Computed values

InPb2ReO6 in Fm-3m
functional: SevenNet-l3i5 (machine-learned potential)
lowest optical phonon at the zone centre (negative if imaginary): -147.0 cm⁻¹

2H-WSe2 in P63/mmc, -0.5% biaxial strain in the (0001) plane
functional: SevenNet-l3i5+D3(BJ) (machine-learned potential)
energy relative to the unstrained cell: 0.682 meV/atom
mean in-plane stress, positive in tension: -1.106 GPa

Pb3HfTi2O9 in Cmmm
functional: MACE-MPA-0+D3(BJ) (machine-learned potential)
formation energy: -2.58 eV/atom

Fe4Co3Pd in Im-3m, -1.5% uniaxial strain along [111]
functional: SevenNet-l3i5 (machine-learned potential)
volume: 12.4 Å³/atom

hexagonal caesium cadmium bromide
functional: r2SCAN meta-GGA
calculated smallest direct gap: 3.410 eV
measured: optical gap 4.1 eV (experimental value quoted from earlier work)

Ti2Ta2Ir5Ni in P4mm
functional: PET-OMat-S (machine-learned potential)
lowest optical phonon at the zone centre (negative if imaginary): 44.36 cm⁻¹

lithium niobite in P6_3/mmc, under uniaxial strain of -3.6% in the [0001] direction
functional: CHGNet 0.3.0 (machine-learned potential)
volume: 9.7 Å³/atom
measured: unstrained LiNbO2 (P63/mmc): volume 9.66 Å³/atom (diffraction)

ScBN2 in Amm2, on the lattice of AlBN2
functional: DFT-LDA
calculated band gap: 0.00 eV